Calculated properties

According to HSE06 with spin-orbit coupling, chalcostibite copper antimony disulphide (Pnma) (lattice parameters and atomic positions from r2SCAN+rVV10) has a calculated energy gap of 1.60 eV. Measurements on CuSbS2 (Pnma) find an optical gap of 1.4 eV (taken as an indirect edge, at an unstated temperature, by diffuse reflectance, on a powder).
At the HSEsol level, hexagonal close-packed osmium shows a bulk modulus B of 478 GPa. Experiment gives it a bulk modulus of 380 GPa (hcp).
At the DFT (PBE) level, Sc2Cu2Sr3O5S2 (I4/mmm) shows a calculated Eg^dir of 1.67 eV. In experiments on it, the optical gap is 3.1 eV (at an unstated temperature).
According to revTPSS, ThCr2Si2-type BaPd2As2 (I4/mmm) has a longitudinal sound speed cl of 3.91 km s⁻¹, a vT of 2.19 km s⁻¹ and a ΘD of 261 K. In the lab, BaPd2As2 (ThCr2Si2-type tetragonal, I4/mmm) shows a Debye temperature of 144 K (single crystal, calorimetric, specific heat).
At the vdW-DF-cx level, α-Li2IrO3 (C2/m) shows an a of 5.043 Å, a unit cell dimension b of 8.921 Å, a unit-cell edge length c of 5.120 Å and a β of 109.07 °. Experimentally, it has a = 5.17, b = 8.937, c = 5.123 Å (powder XRD, on the paper's own axes).
According to DD-RSH-CAM with spin-orbit coupling, caesium silver bismuth bromide (Cs2AgBiBr6) (Fm-3m) (lattice parameters and atomic positions from r2SCAN+rVV10) has a calculated energy gap of 2.71 eV. Experiment gives Cs2AgBiBr6 (Fm-3m) a band gap of 1.95 eV (double perovskite, single crystal, indirect).
According to revPBE, manganese bismuth telluride (Bi2MnTe4) (R-3m) (remark: it relaxed far from the starting structure) has a calculated energy gap of 0.77 eV. Measurements on it find a band gap of 0.17 eV (single crystal, 30 K, infrared interband onset).
According to r²SCANh, Mn2BaSb2 (I4/mmm) has a spin moment per Mn atom of 4.34 μB. In the lab, it shows an ordered moment of 3.83 μB (for Mn, at 6 K, by neutron diffraction, on a single crystal).
At the AM05 level, defect chalcopyrite mercury selenogallate (I-4) shows an a of 5.780 Å and a unit-cell edge length c of 10.866 Å. In experiments on it, a = 5.715, c = 10.78 Å (defect chalcopyrite, 298 K).
According to PBE+D3, hcp rhenium has a polycrystalline shear modulus G of 185 GPa, a Young's modulus (isotropic average) of 479 GPa, an isotropic Poisson ratio ν of 0.292, a c11 of 648 GPa, a c12 of 283 GPa and a c13 of 223 GPa. In the lab, it shows a shear modulus of 178.8 GPa (single crystal, Hill average of measured single-crystal constants), a Young's modulus of 461 GPa (hcp), a Poisson's ratio of 0.26 (hexagonal, polycrystal, derived from measured elastic moduli), a C11 of 612.6 GPa (single crystal, 298 K), a C12 of 270 GPa (single crystal, 300 K) and a C13 of 206 GPa (single crystal, 300 K).
According to DFT (PBE), zinc-blende InSb (F-43m) has an atomic volume of 36.5 Å^3/atom. In experiments on InSb (F-43m), the volume is 33.98 Å³/atom (diffraction).
According to BLYP, RhAs3 (Im-3) has a formation energy from the elements of -0.32 eV per atom.
According to DFT (PBEsol), chromium aluminium carbide MAX phase has a bulk modulus B of 203 GPa. In experiments on it, the bulk modulus is 165 GPa (MAX phase).
According to vdW-DF3-opt2, m-zirconium oxide has a bulk modulus B of 168 GPa. Experiment gives ZrO2 (P21/c) a bulk modulus of 210 GPa (ZrO2 type, 7-coordinated).
According to vdW-DF3-opt2, orthorhombic PdTi martensite has an a of 4.555 Å, a unit cell dimension b of 2.772 Å and a unit-cell edge length c of 4.859 Å. Experimentally, it has a = 4.55 Å (powder, X-ray diffraction, on the paper's own axes).
According to MS2, zinc-blende ZnTe has an ωTO(Γ) of 177 cm-1. As measured, it has a zone-centre TO phonon of 179 cm⁻¹ (zincblende, 298 K, Raman scattering).